1. Fe₂Te₃Tl (space group #63), moments alternating up-down-up-down: AM05 density of states within about 0.4 eV of the Fermi level 0.675 states/eV per atom, largest spin moment on one atom 2.052 μB, energy relative to the parallel start -32.69 meV per Fe atom
2. C₁₄H₈ClNO₂ (space group #19), under 3 GPa: SCAN+rVV10 (remark: doubtful: the cell isn't fully relaxed) volume 8.8 Å³/atom [expt.: C14H8ClNO2 (P212121) at ambient pressure: volume 10.99 Å³/atom (294 K, diffraction)]
3. LaMnAl6 (space group P4/mmm), spins ferromagnetic: r2SCAN+rVV10 magnetic moment 0.37 μB/atom
4. TiMn2In (space group P4/mmm): PBEsol (remark: doubtful) density 7.891 g/cm³, mean distance to the nearest neighbour 2.658 Å, lattice constant a 4.173 Å, lattice constant c 3.293 Å, mean distance from the In site to its 8 nearest neighbours 2.658 Å
5. Ni₄Ta₃ (space group #139): r2SCAN density of states within about 0.2 eV of the Fermi level 0.466 states/eV per atom
6. Pt2In (space group P63/mmc), at 5 GPa: HSE06 density of states within about 0.2 eV of the Fermi level 0.198 states/eV per atom
7. PdAu5Zn4 (space group Cmmm): r2SCAN+rVV10 volume 15.4 Å³/atom
8. Cd₂HgS₂Se (space group #107): PBEsol+D3(BJ) density of states within about 0.2 eV of the Fermi level 0.329 states/eV per atom
9. Ba₂CoO₆P (space group #225), spin polarisation off: PBEsol lattice constant a 7.648 Å, density 6.839 g/cm³, mean distance to the nearest neighbour 1.987 Å
10. B₇NP₆ (space group #119): PET-OMat-S (machine-learned potential) (remark: without LO-TO splitting) highest zone-center phonon 867 cm-1
11. CuNbO3 (space group P21/c), -1% biaxial strain in the (001) plane: GW (G0W0 from r2SCAN) onset of strong absorption (10 per μm) 1.874 eV, reflectance at 589 nm 33.23 %, refractive index at 589 nm 3.534, extinction coefficient at 589 nm 0.784, refractive index at 193 nm 2.386, extinction coefficient at 193 nm 1.422
12. ScBr2I (space group C2/m), +2.4% biaxial strain in the (001) plane: HSE06+D3 volume 36.1 Å³/atom
13. Au₂Ca₂Cu₃ (space group #12): r2SCAN shortest distance from Cu to its first shell of neighbours 2.495 Å, longest distance from Cu to its first shell of neighbours 3.198 Å
14. Al₆FeGe₂ (space group #189): HSE06 lowest optical phonon at the zone centre (negative if imaginary) 89.62 cm⁻¹
15. Ag₂AlZn₅ (space group #55), (010) biaxial strain, ε = +2%: PBEsol density of states within about 0.4 eV of the Fermi level 0.294 states/eV per atom, mean in-plane stress, positive in tension 2.297 GPa
16. ordered Cd₀.₄Hg₀.₄Zn₀.₂Se₀.₆S₀.₄ (space group #8), (100) biaxial strain, ε = -1%: HSE06 calculated smallest direct gap 0.994 eV, energy relative to the unstrained cell 1.512 meV/atom, mean in-plane stress, positive in tension -0.828 GPa